DFT results

Calculations on CaC2-type lutetium dicarbide with PET-MAD (a learned potential that was trained on r2SCAN), at its own relaxed structure and not DFT's yield a V/N of 12.8 A^3/atom. Calculations on Mg2Si (magnesium silicide) [Fm-3m] (on the r2SCAN structure) with B3LYP yield a theoretical direct band gap of 3.00 eV. In experiments on Mg2Si (Fm-3m), the smallest direct gap is 2.17 eV (roughly, at 77 K, by reflectivity). With r2SCAN+D4, we obtain for FeSi-type RuGe a cell parameter a of 4.840 angstrom. Experiment gives it a = 4.846 Å (FeSi type, x-ray diffraction). Calculations on NaCl-type potassium bromide with SCAN yield a cell parameter a of 6.566 angstrom. Experiment gives it a = 6.59 Å (rock salt, single crystal, X-ray diffraction). Calculations on chalcopyrite CuGaS2 [I-42d] with RPBE (remark: the highest polar mode's) yield a zone-center TO phonon frequency of 326 cm⁻¹. Calculations on beryllonite (sodium beryllium phosphate) with r2SCAN+D4 yield a total (electronic + ionic) dielectric constant of 6.3. With vdW-DF-cx, we obtain for CsCl-type LaAg [Pm-3m] a modulus of elasticity in shear (isotropic) of 15.6 GPa, a Young's modulus of a randomly oriented polycrystal of 43.1 GPa, an isotropic Poisson ratio ν of 0.378, an elastic stiffness coefficient c11 of 69.3 GPa, an elastic stiffness coefficient c12 of 53.6 GPa and an elastic stiffness coefficient c13 of 53.6 GPa. As measured, LaAg (Pm-3m) has a C11 of 60.3 GPa (270 K, elastic constant measurement) and a C12 of 43.2 GPa (270 K, elastic constant measurement). Calculations on Th2S3 [Pnma] with MACE-MPA-0 (a learned potential that was trained on PBE), at its own relaxed structure and not DFT's yield a formation energy from the elements of -1.95 eV per atom. When it is measured, the formation enthalpy is -1083.7 kJ/mol (298 K). With SCAN, we obtain for Ba3Ho2P4S16 [Pbcn] a cell parameter a of 19.207 angstrom, a cell length b of 10.291 angstrom and a c lattice constant of 12.655 angstrom. Experiment gives Ba3Ho2P4S16 (Pbcn) a = 19.088, b = 10.248, c = 12.565 Å (293 K, diffraction, on the paper's own axes). With DFT (r2SCAN), we obtain for SrGa2S4 [Fddd] a cell parameter a of 12.257 angstrom, a cell length b of 20.592 angstrom and a c lattice constant of 21.041 angstrom. Experiment gives it a = 12.222, b = 20.501, c = 20.843 Å (orthorhombic layered, single crystal, 293 K, Fddd setting, single-crystal XRD, on the paper's own axes). Calculations on TlBiTe2 [R-3m] with LAK yield a V/N of 39.0 A^3/atom. Calculations on Al4 W1 [Cm] with PBE0 yield a formation energy from the elements of -0.21 eV per atom. Calculations on C15 HfZn2 [Fd-3m] with DFT (r2SCAN) yield a cell parameter a of 7.287 angstrom. Experiment gives it a = 7.32 Å (experimental value quoted from Drašner and Blažina). Calculations on P2 S6 Sn1 [R3] with rVV10 yield a cell parameter a of 6.090 angstrom and a c lattice constant of 19.390 angstrom. Experiment gives it a = 5.999, c = 19.424 Å (layered rhombohedral R3, hexagonal setting). Calculations on cubic BAs [F-43m] with DFT (r2SCAN) yield a zone-center TO phonon frequency of 698 cm⁻¹. Measurements on it find a zone-centre TO phonon of 704 cm⁻¹ (zincblende, 11B-dominated mode in natural-isotope BAs, no LO-TO splitting observed, Raman spectroscopy). Calculations on inyoite (CaB3O3(OH)5·4H2O) with optB86b-vdW (remark: it relaxed far from the starting structure) yield a V/N of 8.2 A^3/atom. With rVV10, we obtain for pyrochlore ytterbium titanate a cell parameter a of 10.144 angstrom. As measured, it has a = 10.03 Å (pyrochlore). With vdW-DF2, we obtain for rock salt rubidium bromide [Fm-3m] an elastic stiffness coefficient c33 of 36.1 GPa, an elastic stiffness coefficient c44 of 3.8 GPa and an elastic stiffness coefficient c66 of 3.8 GPa. When it is measured, the C44 is 3.85 GPa (rock salt, single crystal). With RPBE, we obtain for tetragonal pentamolybdenum trisilicide a magnetization M of 0.00 Bohr magnetons per atom. Calculations on chalcopyrite silver gallium selenide with SCAN yield a V/N of 24.7 A^3/atom. Experimentally, it has a volume of 24.26 Å³/atom (diffraction). With HISS, we obtain for Li2O [Fm-3m] (on the r2SCAN structure) a theoretical direct band gap of 8.21 eV. Calculations on A15 Cr3Ga with OFR2 yield a V/N of 11.7 A^3/atom. In the lab, it shows a volume of 12.58 Å³/atom (diffraction). With r2SCAN+D4, we obtain for GdSi (gadolinium monosilicide) [Pnma] a m_spin(Gd) of 7.20 μB. With hybrid DFT (HSE06), we obtain for α-manganese molybdate [C2/m] a formation energy from the elements of -2.03 eV per atom. Measurements on MnMoO4 (C2/m) find a formation enthalpy of -284.8 kcal/mol (298 K, solution calorimetry).